Computed values

Compound & Space group & Case & Theory & Remark & Incompressibility [GPa] & experiment \\
\hline
TiTaAl6 & Cmmm & - & PET-MAD-S 1.6 (machine-learned potential) & - & 112 & - \\
NiRuFe2 & No. 10 & - & SevenNet-l3i5 (machine-learned potential) & - & 242 & - \\
Al4P3N & No. 215 & - & DFT (r2SCAN) & - & 109 & - \\
ordered Mg0.25Cd0.25Zn0.5O & No. 38 & - & MACE-MPA-0+D3(BJ) (machine-learned potential) & - & 102 & - \\
InAs & P63/mmc & - & PET-MAD-S 1.6 (machine-learned potential) & - & 67 & InAs (zincblende, F-43m): bulk modulus 57.9 GPa \\
CsCl-type PdHf & - & - & DFT (PBEsol) & - & 168 & - \\
rock-salt TlBr & Fm-3m & - & AM05 & - & 22 & TlBr (Pm-3m): bulk modulus 21.6 GPa \\
LiC & No. 71 & - & DFT (PBEsol) & - & 44 & bulk modulus 39 GPa (powder, synchrotron XRD in a diamond anvil cell) \\
MnPdNi6 & P4/mmm & - & MACE-MPA-0 (machine-learned potential) & - & 184 & - \\
Ca6PSbCl6 & P4/mmm & - & PET-OMAD-S (machine-learned potential) & - & 39 & - \\
Ni3Zn & Pm-3m & - & DFT (PBEsol) & - & 200 & - \\
LuCo2GeSi & I4mm & - & MACE-MPA-0 (machine-learned potential) & - & 141 & - \\
face-centered cubic aluminum & - & initial symmetry R-3m & optB88-vdW & - & 68 & bulk modulus 76.9 GPa (face-centred cubic, literature experiment) \\
BP & P63/mmc & - & rVV10 & - & 70 & BP (cubic zinc-blende, F-43m): bulk modulus 179 GPa (single crystal, 300 K, single-crystal synchrotron XRD in diamond anvil cell) \\
CuK2PCl6 & No. 225 & - & rev-vdW-DF2 & - & 38 & - \\
K4ZnPAs & R3m & - & DFT (PBE) & - & 16 & - \\
MgRb2F4 & No. 139 & lattice fixed to that of K2MgF4 & DFT (PBEsol) & - & 74 & - \\
Ti3Sr2BaO9 & No. 65 & - & rigid-ion Morse (force field) & - & 166 & - \\
InBAs2 & P-4m2 & - & PBE+D3(BJ) & - & 76 & - \\
Mg5CoO6 & No. 156 & - & CHGNet 0.3.0 (machine-learned potential) & - & 100 & - \\
ordered AlSb0.25As0.5P0.25 & No. 111 & - & PET-OMat-S (machine-learned potential) & - & 64 & - \\
Hg3Zr & No. 221 & - & r²SCAN+rVV10 & - & 100 & - \\
MnNiCo2 & No. 139 & - & SevenNet-0 (machine-learned potential) & doubtful: it relaxed to a cell whose proportions differ from the given one's by over 8% & 101 & - \\
NaYF4 (sodium yttrium fluoride) & No. 166 & - & DFT (PBE) & - & 50 & - \\